Experimentally, TiSe2 (P-3c1) has a band gap of 0.15 eV (film, 1 layer, 10 K, ARPES). Calculations on titanium diselenide (TiSe$_2$) [Pbcn, orthorhombic] with r2SCAN yield a calculated lowest direct bandgap of 0.293 eV.
Calculations on Zr2NiPb [P21/m] with vdW-DF-C09 yield a calculated energy band gap of 0.0 eV.
With r2SCAN, we obtain for SrBaPBr [R3m, rhombohedral] a calculated lowest direct bandgap of 1.907 eV.
When CuC2N3 (Cmcm) is measured, a = 3.563, b = 6.111, c = 15.259 Å (293 K, powder X-ray diffraction, on the paper's own axes). With HSE06+D3, we obtain for copper(I) dicyanamide (CuC$_2$N$_3$) [Cmcm, orthorhombic] (-1% biaxial strain parallel to (010)) a cell parameter a of 3.541 Å, a b of 6.356 Å, a c lattice constant of 15.47 Å, a density ρ of 2.471 g/cm³, a mean distance to the closest neighbouring atom of 1.290 Å and a smallest first-neighbour distance of copper of 1.808 Å.
Calculations on TlSbTeO$_6$ [P312, trigonal] with LDA yield a formation energy from the elements of -1.3 eV per atom.
Calculations on TiRuNiAl intermetallic [F$\bar{4}$3m, cubic] with rMS-RPBEl yield a formation energy from the elements of -0.7 eV per atom.
Calculations on NbNi$_5$ intermetallic [Cmmm, orthorhombic] with PBEsol yield a Hill-averaged shear modulus G$_H$ of 97.32 GPa, a Young's modulus (Voigt–Reuss–Hill average) of 255.9 GPa, a Poisson's ratio (Hill) of 0.315, a longitudinal wave speed c$_L$ in a polycrystal of 6.195 km/s, a polycrystalline shear wave velocity of 3.221 km/s and a θ$_D$ from the mean sound velocity of 476.8 K.
Calculations on L10 FeNi (uniaxial [100] strain of -3%) with r2SCAN+SOC yield a calculated energy band gap of 0.0 eV.
As measured, Ca3WO6 (P21/c) has a highest zone-centre phonon of 810 cm⁻¹ (polycrystal, Raman). With HSEsol+SOC, we obtain for double perovskite tricalcium tungstate (remark: without LO-TO splitting) a highest-frequency Γ mode without LO–TO splitting of 844 cm-1.
With r2SCAN, we obtain for tantalum vanadium carbide (Ta$_2$V$_2$C$_3$) [R3m, rhombohedral] (keeping the Ta$_2$Nb$_2$C$_3$ lattice) (remark: doubtful) a phonon contribution to the basal-plane electrical resistivity at 300 K of 181.8 micro-ohm cm, a c-axis ρ$_e$-ph at 300 K of 229.1 micro-ohm cm, an electron-phonon coupling constant λ of 0.931 and an electronic mean free path ℓ at 300 K of 2.611 nm.
Calculations on gold antimonide (AuSb) [P6$_3$/mmc, hexagonal] with LAK yield a formation energy from the elements of 0.1 eV per atom.
Calculations on Al$_2$B$_5$N$_6$P [R3m, rhombohedral] with revTPSS yield a near-Fermi-level density of states (DOS, window half-width ≈ 0.4 eV) of 0.040 states/eV per atom.